{"formula": "tetragonal ZrAgGe2", "sg": "P4/nmm", "xc": "DFT-PBEsol", "remark": "doubtful", "D(E) averaged from about 0.2 eV below to about 0.2 eV above EF [states/eV per atom]": 0.443}
{"formula": "hexagonal ScZrSnC", "sg": "P-6m2", "xc": "hybrid DFT (HSE06)", "D(E) averaged from about 0.2 eV below to about 0.2 eV above EF [states/eV per atom]": 0.291}
{"formula": "tetragonal Cs2ZrBr5I", "sg": "I4mm", "case": "+0.8% isotropic strain within the (100) plane", "xc": "DD-RSH-CAM", "theoretical band gap Eg [eV]": 4.75}
{"formula": "GaAlN2", "sg": "R-3m", "xc": "TASK", "theoretical lowest direct band-gap energy E_dir [eV]": 4.096}
{"formula": "cubic SnS2", "sg": "Fd-3m", "case": "shear strain of +1.8% between the [001] and [110] directions", "lab value": "unstrained SnS2 (P-3m1): electronic permittivity 7.6 (in the basal plane, infrared reflectivity), refractive index 2.16 (at 589 nm, least principal value)", "xc": "DFT (r2SCAN)", "lowest Γ-point phonon frequency excluding acoustic modes (imaginary reported as negative) [cm^-1]": 62.69, "average electronic part of the relative permittivity": 6.375, "orientationally averaged refractive index in the long-wavelength limit": 2.525}
{"formula": "rhombohedral ordered In0.4Ga0.2Al0.4Sb", "sg": "R3m", "case": "external pressure of 2 GPa", "xc": "AM05", "theoretical band gap Eg [eV]": 0.00}
{"formula": "tetragonal NaK2Br3", "sg": "I4/mmm", "xc": "DFT (LDA)", "lowest Γ-point phonon frequency excluding acoustic modes (imaginary reported as negative) [cm^-1]": 35.96}
{"formula": "HfRh3B", "sg": "Pm-3m", "xc": "mBEEF", "E_form [eV atom⁻¹]": -0.84}
{"formula": "B5N4P", "sg": "I-4", "xc": "TASK", "theoretical lowest direct band-gap energy E_dir [eV]": 4.455}
{"formula": "tetragonal Ga2AlP3", "sg": "I-4m2", "case": "-0.75% isotropic strain within the (001) plane", "xc": "DFT-PBEsol", "V/N [Å³/atom]": 20.1}
{"formula": "monoclinic ordered CrIn0.5Ga0.5O3", "sg": "Pm", "xc": "BEEF-vdW", "maximum local spin moment [μ_B]": 2.885}
{"formula": "cubic Pb2AlNbO6", "sg": "Fm-3m", "xc": "DFT (r2SCAN)", "harmonic mean of the directional hole effective masses [mₑ]": 0.454, "ω_max(Γ) of the simulation cell [cm^-1]": 814.6}
{"formula": "Hf4Mo", "sg": "I4/m", "xc": "HSE12s", "D(E) averaged from about 0.2 eV below to about 0.2 eV above EF [states/eV per atom]": 0.899}
{"formula": "tetragonal Pt5CdP", "sg": "P4/mmm", "xc": "hybrid DFT (HSE06)", "theoretical band gap Eg [eV]": 0.00}
{"formula": "tetragonal BaMnGe", "sg": "P4/nmm", "lab value": "ordered moment 3.7 μB (powder, for Mn, neutron diffraction)", "xc": "r²SCAN+rVV10", "D(E) averaged from about 0.2 eV below to about 0.2 eV above EF [states/eV per atom]": 0.560, "spin polarization near the Fermi level [%]": 2.62, "maximum local spin moment [μ_B]": 4.128}
{"formula": "tetragonal Li2TlGaTe4", "sg": "I-4", "xc": "DFT (r2SCAN)", "harmonic mean of the directional hole effective masses [mₑ]": 0.409}
{"formula": "Nb8Cu", "sg": "I4/mmm", "xc": "GFN1-xTB (tight binding)", "V/N [Å³/atom]": 18.5}
{"formula": "orthorhombic ordered In0.5Al0.5P0.5Sb0.5", "sg": "Pmc21", "xc": "HISS+SOC", "remark": "doubtful", "electron effective mass m* [mₑ]": 0.25}
{"formula": "B2NP", "sg": "P-4m2", "xc": "hybrid DFT (HSE06)", "theoretical band gap Eg [eV]": 2.15}
{"formula": "rhombohedral CaIrGaSi", "sg": "R3m", "xc": "DFT-PBEsol", "Debye temperature (elastic) [K]": 304.1}
{"formula": "gray tin (Sn)", "case": "+2% isotropic strain within the (111) plane", "lab value": "unstrained Sn (Fd-3m): volume 34.19 Å³/atom (diffraction)", "xc": "DFT-PBEsol", "V/N [Å³/atom]": 36.0}
{"formula": "monoclinic Sr2TlGa3P4", "sg": "Cm", "xc": "SOGGA11", "remark": "doubtful: the gap is so narrow that the bands may be crossed or inverted", "theoretical band gap Eg [eV]": 0.08}
{"formula": "monoclinic InGeBi", "sg": "Cm", "xc": "SevenNet-0 (machine-learned potential)", "remark": "doubtful: it relaxed to a cell whose proportions differ from the given one's by over 8%", "lowest Γ-point phonon frequency excluding acoustic modes (imaginary reported as negative) [cm^-1]": 45.31}
{"formula": "trigonal GaAl5As5Sb", "sg": "P3m1", "xc": "mBEEF", "electron effective mass m* [mₑ]": 0.12}
{"formula": "tetragonal ordered Sn0.5Si0.5Se2", "sg": "I-4", "xc": "DFT (r2SCAN)", "calculated density [g/cm^3]": 4.335, "nearest-neighbor distance averaged over all atoms [Å]": 2.325, "cell parameter a [Å]": 6.035, "c lattice constant [Å]": 9.731, "avg. NN distance at the Si site (4 neighbors) [Å]": 2.277}
{"formula": "cubic Pd7Fe", "sg": "Fm-3m", "xc": "MACE-MPA-0 (machine-learned potential)", "remark": "without LO-TO splitting", "highest phonon wavenumber at q = 0 (without LO–TO splitting) [cm^-1]": 232}
{"formula": "rhombohedral ordered In0.2Al0.8P0.6As0.4", "sg": "R3m", "case": "external pressure of 3 GPa", "xc": "hybrid DFT (HSE06)", "theoretical lowest direct band-gap energy E_dir [eV]": 2.717}
{"formula": "NiAs-type MgSe", "sg": "P63/mmc", "case": "-0.75% isotropic strain within the (0001) plane", "xc": "DFT-PBEsol", "ΔE vs. the undeformed cell [meV atom⁻¹]": 1.127, "half-trace of the in-plane stress tensor (compression negative) [GPa]": -1.145}
{"formula": "rhombohedral TiGe3C4", "sg": "R3m", "xc": "AM05", "E_form [eV atom⁻¹]": 0.34}
{"formula": "orthorhombic BaCdCu2O4", "sg": "Cmmm", "xc": "DFT (r2SCAN)", "calculated density [g/cm^3]": 5.740, "nearest-neighbor distance averaged over all atoms [Å]": 2.066, "cell parameter a [Å]": 5.770, "b-axis lattice constant [Å]": 11.49, "c lattice constant [Å]": 3.846, "average nearest-neighbor distance around Cu (CN = 4) [Å]": 1.943}
{"formula": "orthorhombic W2CuAl", "sg": "Pmmm", "xc": "BEEF-vdW", "V/N [Å³/atom]": 14.9}
{"formula": "hexagonal BaHOI", "sg": "P63mc", "xc": "DFT (r2SCAN)", "remark": "without LO-TO splitting", "highest phonon wavenumber at q = 0 (without LO–TO splitting) [cm^-1]": 3726}